At the r2SCAN+D3(BJ) level, Ca3Ga3Si2TaO14 (P321) shows a volume of 12.2 Å³/atom. In the lab, it shows a volume of 12.35 Å³/atom (diffraction). At the r2SCAN+rVV10 level, SnMoS2Te2 (P-6m2, hexagonal) shows a volume of 24.0 Å³/atom. According to CHGNet 0.3.0 (machine-learned potential), NaAgF2 (P21/m, monoclinic) has a volume of 14.4 Å³/atom. According to PET-MAD-S 1.6 (machine-learned potential), Cu4TiTe4 (I-42m, tetragonal) (under uniaxial strain of -0.75% in the [110] direction) has a volume of 23.8 Å³/atom.